{"compound": "cubic ZrB12 (zirconium dodecaboride)", "space_group": "Fm-3m", "measured": "bulk modulus 234 GPa (from elastic constants measured at low temperature)", "method": "RPBE", "compression modulus [GPa]": 226}
{"compound": "hexagonal WC", "space_group": "P-6m2", "measured": "bulk modulus 384 GPa (WC-type (Bh), given as compressive modulus)", "method": "r2SCAN", "compression modulus [GPa]": 407}
{"compound": "monoclinic CuMnO2", "space_group": "C2/m", "measured": "bulk modulus 116 GPa (monoclinic distorted delafossite, powder, synchrotron XRD in diamond anvil cell)", "method": "BLYP", "compression modulus [GPa]": 84}
{"compound": "zinc-blende InP", "space_group": "F-43m", "measured": "bulk modulus 71 GPa (from measured elastic constants)", "method": "MS2", "compression modulus [GPa]": 68}
{"compound": "spinel MnFe2O4", "space_group": "Fd-3m", "measured": "bulk modulus 185 GPa (spinel)", "method": "r2SCAN", "compression modulus [GPa]": 172}
{"compound": "cubic scandium(III) fluoride", "measured": "bulk modulus 60 GPa (powder, high-pressure diffraction in silicone oil)", "method": "optB86b-vdW", "compression modulus [GPa]": 94}
{"compound": "HgIn2Te4", "space_group": "I-42m", "measured": "bulk modulus 29.9 GPa (defect stannite, single crystal, 77 K or room temperature, ultrasonic pulse superposition)", "method": "vdW-DF-cx", "compression modulus [GPa]": 29}
{"compound": "pyrite-type platinum diantimonide", "space_group": "Pa-3", "method": "HSE06+D3", "compression modulus [GPa]": 143}